When AuPd2In (P-3m1) is calculated with r²SCAN, the density of states N(E) averaged over approximately E$_F$ ± 0.2 eV is 0.386 states/eV per atom, the Hill shear modulus is 24.74 GPa, the E$_{VRH}$ is 69.71 GPa, the C11 is 127.2 GPa, the C12 is 109.8 GPa and the C13 is 126.3 GPa.
When Cu3Au-type TaIr$_3$ is calculated with GGA-PBEsol, the density of states N(E) averaged over approximately E$_F$ ± 0.4 eV is 0.395 states/eV per atom, the Hill shear modulus is 231.3 GPa, the E$_{VRH}$ is 571.4 GPa, the C11 is 591.5 GPa, the C12 is 243.0 GPa and the C44 is 279.7 GPa.
When CaAlSiH (P3m1) (-3% biaxial strain in the (0001) plane, other dimensions held) is calculated with GGA-PBEsol, the elastic strain energy is 21.14 meV/atom and the mean in-plane stress σ$_∥$ (positive = tensile) is -7.182 GPa.
We ran HSE06+D3(BJ) on TiF$_2$ (Fm$\bar{3}$m, #225) and found that its magnetic moment is 0.67 μ_B/atom.
When 2H-SiC (P63mc) is calculated with PET-MAD-S 1.6 (machine-learned potential), the volume per atom is 10.4 Å3/atom. Measurements on it find a volume of 10.34 Å³/atom (diffraction).
We ran PET-OMat-S (machine-learned potential) on D03 Cu$_3$Al (under biaxial strain of +0.8% in the (001) plane) (remark: without LO-TO splitting) and found that its ω$_{max}$(Γ) is 284 cm⁻¹.
When 4H-Ag (P6$_3$/mmc, #194) (under biaxial strain of -4.5% in the (0001) plane) is calculated with GGA-PBEsol, the lattice strain Δd/d$_0$ of the (0001) planes is 3.370 %.
We ran GGA-PBEsol on Cd2SSe (P-4m2) (+2% uniaxial strain along [001]) (remark: without LO-TO splitting) and found that its ω$_{max}$(Γ) is 251 cm⁻¹.
When CuAl2-type Ta2Ni (I4/mcm) is calculated with EAM (force field), the volume per atom is 15.4 Å3/atom. Experiment gives Ta2Ni (I4/mcm) a volume of 15.55 Å³/atom (diffraction).
We ran HSE06 on KLiTe (P4/nmm) (-1% uniaxial strain along [001]) and found that its theoretical energy gap is 3.30 eV.
When TiWMoNi (F$\bar{4}$3m, #216) is calculated with EAM (force field), the volume per atom is 15.3 Å3/atom.
When Al$_3$SbAs$_2$ (I$\bar{4}$m2, #119) is calculated with r2SCAN+D3(BJ), the theoretical minimum vertical band gap is 1.622 eV.
We ran PET-OMAD-S (machine-learned potential) on AlBNAs (R3m, #160) (under biaxial strain of +1.6% in the (10$\bar{1}$0) plane) and found that its volume per atom is 12.7 Å3/atom.
When Ni$_3$Pd (P6$_3$/mmc, #194) is calculated with GGA-PBEsol, the magnetic moment is 0.59 μ_B/atom. In the lab, Ni0.75Pd0.25 (alloy, Fm-3m) shows a saturation moment per atom of 0.59 μB.
We ran GGA-PBEsol on ScInN$_2$ (R$\bar{3}$m, #166) and found that its lowest ω$_{opt}$(Γ) (< 0 if imaginary) is 103.6 cm⁻¹, its ε$_∞$ (isotropic average) is 9.895, its κ$_l$,avg (300 K) is 9.131 W/mK, its in-plane (⊥ c) lattice thermal conductivity at 300 K is 10.74 W/mK, its c-axis lattice thermal conductivity at 300 K is 5.908 W/mK and its average lattice thermal conductivity of the isotopically pure crystal at 300 K is 9.137 W/mK.
We ran GGA-PBE on CdHgS2 (P-4m2) and found that its volume per atom is 26.5 Å3/atom.